defect chalcopyrite zinc indium selenide | PET-OMAD-S (machine-learned potential) | lowest ω$_{opt}$(Γ) (< 0 if imaginary) 64.83 cm-1
ordered Mg$_{0.5}$Zn$_{0.5}$O (C2/m), uniaxially strained by +1% along [010] | r²SCAN+D3(BJ)-ATM | mean atomic volume 9.5 Å3/atom
zinc-blende silicon carbide | PBE0 | calculated direct band gap 6.763 eV; vs measured: smallest direct gap 6.0 eV (3C, 298 K)
Ge2Sb2Se2Te3 (Cm), +1.2% biaxial strain in the (001) plane | PBEsol | a-axis length 13.23 Å | b-axis length 5.908 Å | c-axis length 9.335 Å | mass per unit volume 6.028 g/cm³ | mean distance to the closest neighbouring atom 2.751 Å | shortest Sb–X distance (X in the first shell) 2.839 Å
In$_2$NAs (R3m), uniaxially strained by +2% along [0001] | r2SCAN | density of states within about 0.2 eV of the Fermi energy 0.141 states/eV per atom | E(ε) − E(0) 3.386 meV atom⁻¹ | uniaxial stress σ (positive in tension) 2.570 GPa
zinc telluride (P6$_3$mc) | PBE | mean atomic volume 29.5 Å3/atom; vs measured: ZnTe (F-43m): volume 28.08 Å³/atom (diffraction)
PdNi (Fd$\bar{3}$m) | r2SCAN | magnetic moment 0.58 μ_B/atom
In$_3$AsSb$_2$ (I$\bar{4}$m2) | r2SCAN | mass per unit volume 5.573 g/cm³ | mean distance to the closest neighbouring atom 2.756 Å | a-axis length 4.538 Å | c-axis length 19.18 Å | average distance from the In site to its 4 nearest neighbors 2.777 Å
NbSeF$_2$ (P4/mmm) | PBE | Debye temperature from elastic constants 373.8 K
CuMnSb (I$\bar{4}$m2) | LDA (VWN) | calculated bandgap 0.00 eV; vs measured: CuMnSb (F-43m): band gap 0 eV (a metal, no gap)
Sr$_2$Lu$_2$Mn$_4$O$_{11}$ (Cmmm) | r2SCAN | maximum local spin moment 3.710 μB
MgHfTa$_2$O$_8$ (C2), uniaxially strained by +1% along [001] | SevenNet-l3i5 (machine-learned potential) | mean atomic volume 11.3 Å3/atom
HfNbSeSTe$_2$, atomically thin sheet, uniaxial ΔL/L$_0$ = +4.8% along the in-plane direction orthogonal to a shortest lattice vector | PBEsol | a-axis length 7.089 Å | b-axis length 13.07 Å | mean distance to the closest neighbouring atom 2.638 Å | thickness t measured between outermost atomic centres 3.801 Å | shortest Hf–X distance (X in the first shell) 2.549 Å | d$_{max}$ from Hf to its first coordination shell 2.848 Å
ordered In$_{0.5}$Al$_{0.5}$P (P$\bar{4}$m2), under biaxial strain of +1.6% in the (001) plane | PET-MAD-S 1.6 (machine-learned potential) (remark: without LO-TO splitting) | top zone-centre optical mode 398 cm-1
Bi$_2$RuFeO$_6$ (R3), under biaxial strain of +2% in the (0001) plane | MACE-MPA-0 (machine-learned potential) (remark: doubtful: the reference from which the result counts may be unsound) | E(ε) − E(0) 0.201 meV atom⁻¹
lanthanum niobate (P$\bar{4}$m2), at the lattice parameters of YNbO$_4$ | PBEsol | calculated bandgap 1.08 eV; vs measured: unstrained LaNbO4 (monoclinic fergusonite, C2/c): band gap 4.35 eV (powder, UV-vis diffuse reflectance)
YGa$_3$ (P6$_3$/mmc) | rVV10 (remark: doubtful) | density of states within about 0.2 eV of the Fermi energy 0.252 states/eV per atom
V$_3$Co$_2$NiSi$_3$ (P3m1) | PBE | a-axis length 3.824 Å | c-axis length 9.642 Å | mass per unit volume 5.624 g/cm³ | mean distance to the closest neighbouring atom 2.336 Å
CrWCN (P3m1) | SevenNet-l3i5 (machine-learned potential) | bulk modulus B 385 GPa
Sr$_2$ZrHfO$_6$ (I4/m) | PBEsol | mean atomic volume 13.6 Å3/atom
Ni$_2$Cu$_3$ (C2/m), under biaxial strain of -2% in the (001) plane | PBE | mean atomic volume 11.3 Å3/atom
HfSnO$_4$ (P2$_1$/c) | PW91 | ΔE relative to P$\bar{4}$m2 -28.59 meV atom⁻¹
ScAlO3 (Cm), -1.2% uniaxial strain along [001] | SevenNet-l3i5 (machine-learned potential) | E(ε) − E(0) 0.736 meV atom⁻¹ | uniaxial stress σ (positive in tension) -1.692 GPa
B2 nickel monoaluminide, under biaxial strain of -1.6% in the (110) plane | PBEsol (remark: without LO-TO splitting) | top zone-centre optical mode 336 cm-1
NaMoO$_3$ (Pm$\bar{3}$m) | PBE (remark: doubtful) | density of states within about 0.2 eV of the Fermi energy 0.213 states/eV per atom
MnFePtCo (Pmmm) | PBEsol | a-axis length 3.653 Å | b-axis length 3.660 Å | c-axis length 7.183 Å | mass per unit volume 12.62 g/cm³ | mean distance to the closest neighbouring atom 2.561 Å | shortest Mn–X distance (X in the first shell) 2.561 Å
Sn3TiS4Se4 (P-3m1) | vdW-DF | hole conductivity effective mass (directional harmonic mean) 0.626 m_e
Hf$_3$TiSSe$_7$, atomically thin sheet | PBE | calculated direct band gap 0.162 eV
Ba2NaReO6 (Fm-3m) | PBE | mean atomic volume 14.8 Å3/atom; vs measured: volume 14.18 Å³/atom (diffraction)
silicon disulfide (P2$_1$/c), (100) biaxial strain, ε$_∥$ = +1.5%, ε$_⊥$ = 0 | revPBE+D3(BJ) | lowest ω$_{opt}$(Γ) (< 0 if imaginary) 91.39 cm-1
ordered AlP$_{0.5}$As$_{0.5}$ (P3m1), (0001) biaxial strain, ε$_∥$ = +3.6%, ε$_⊥$ = 0 | GW (G0W0@LDA) | calculated direct band gap 1.795 eV
Mg$_3$ZnS$_3$Se (Pm) | r2SCAN | ΔH$_f$ -1.45 eV atom⁻¹